Calculated properties

MoC (space group #194), pressurized to 10 GPa / DFT (PBEsol) / volume 10.0 Å³/atom
InSc$_{2}$YN$_{4}$ (space group #119), biaxial ε$_{∥}$ = +1%, (001) plane / DFT (PBE) (remark: doubtful) / mean electronic relative permittivity 10.47 / long-wavelength refractive index (mean over directions) 3.236
ordered PtS$_{0.75}$Se$_{1.25}$ (space group #156), biaxial ε$_{∥}$ = -2.4%, (0001) plane / r2SCAN+D3(BJ) / volume 20.2 Å³/atom
TiSiC$_{2}$ (space group #156), uniaxially strained by +1% along [0001] / DFT (PBEsol) (remark: doubtful) / static dielectric constant 23.4
Si$_{7}$C$_{9}$ (space group #25), pressurized to 2 GPa / rVV10 / volume 13.2 Å³/atom
C15 V$_{2}$Hf (space group #227), biaxial ε$_{∥}$ = -2%, (001) plane / SevenNet-0 (machine-learned potential) / volume 16.2 Å³/atom [lab value: unstrained V2Hf (Fd-3m): volume = 16.54 Å³/atom (diffraction)]
marcasite-type RuSb$_{2}$ (space group #58), biaxial ε$_{∥}$ = +2.4%, (001) plane / DFT-LDA (remark: doubtful: the gap is so narrow that the bands may be crossed or inverted) / calculated smallest direct gap 0.501 eV [lab value: unstrained RuSb2 (orthorhombic marcasite-type, Pnnm): smallest direct gap = 0.79 eV (single crystal, along c, infrared reflectivity)]
ordered Sn$_{0.2}$Si$_{0.8}$C (space group #160) / DFT (PBEsol) / calculated band gap 1.01 eV
ZrPtS2Se2, sheet / HSE06@PBE / calculated smallest direct gap 1.589 eV
MoTa (space group #166) / r2SCAN meta-GGA / formation energy -0.12 eV/atom
NiSc (space group Pm-3m) / MS2 (remark: doubtful: the k-mesh, or the interpolation on it, may be too coarse) / density of states within about 0.2 eV of the Fermi level 0.644 states/eV per atom
L10 FeNi (space group #123), biaxial ε$_{∥}$ = +1.2%, (001) plane / MACE-MPA-0 (machine-learned potential) / energy relative to the unstrained cell 2.749 meV/atom / mean in-plane stress, positive in tension 3.104 GPa
Nb$_{2}$SrBaO$_{6}$ (space group #123), +2.25% shear, axes [110] and [001] / r2SCAN meta-GGA / density of states within about 0.2 eV of the Fermi level 0.256 states/eV per atom / energy relative to the unstrained cell 1.675 meV/atom / shear stress 1.731 GPa
PdBi (space group #194), uniaxially strained by +0.8% along [1$\bar{1}$00] / DFT (PBEsol) / lattice constant a 4.283 Å / lattice constant c 5.606 Å / density 11.84 g/cm³ / mean distance to the nearest neighbour 2.819 Å / shortest distance from Pd to its first shell of neighbours 2.803 Å / longest distance from Pd to its first shell of neighbours 2.839 Å [lab value: unstrained PdBi (sobolevskite, P63/mmc): a = 4.23, c = 5.69 Å, density = 11.88 g/cm³ (X-ray density)]
CrAs (space group P63/mmc) / optB88-vdW (remark: doubtful: it includes the strain energy of another functional's geometry) / formation energy -0.14 eV/atom
Zr$_{2}$AlTlO$_{6}$ (space group #38) / HSE06@PBE / calculated band gap 3.75 eV
GeTe, sheet, +0.5% biaxial strain in its plane / SevenNet-0 (machine-learned potential) / lowest optical phonon at the zone centre (negative if imaginary) 55.17 cm⁻¹
BiSbSe$_{2}$Te, atomically thin sheet, +2.25% in-plane biaxial strain / DFT-LDA / calculated smallest direct gap 1.039 eV
TiWAl6 (space group P4/mmm) / EAM (force field) (remark: doubtful: it relaxed to a cell whose proportions differ from the given one's by over 8%) / volume 16.8 Å³/atom
ordered GaP$_{0.5}$As$_{0.5}$ (space group #156) / PBE+D3(BJ) / volume 21.9 Å³/atom
CoRu$_{4}$ (space group #166), biaxial ε$_{∥}$ = -2.4%, (0001) plane / DFT (PBE) / calculated band gap 0.00 eV
NbTa$_{3}$S$_{7}$Se (space group #156), +3% biaxial strain in (0001), no Poisson relaxation / DFT-LDA (remark: doubtful) / density of states within about 0.4 eV of the Fermi level 0.687 states/eV per atom
NiFeSe2 (space group P-4m2) / rev-vdW-DF2 (remark: not the ground state) / density 6.303 g/cm³ / mean distance to the nearest neighbour 2.342 Å / lattice constant a 3.638 Å / lattice constant c 5.424 Å / mean distance from the Ni site to its 8 nearest neighbours 2.457 Å
AlTi (space group #187), biaxial ε$_{∥}$ = -0.8%, (11$\bar{2}$0) plane / PET-OMat-S (machine-learned potential) (remark: without LO-TO splitting) / highest zone-center phonon 340 cm-1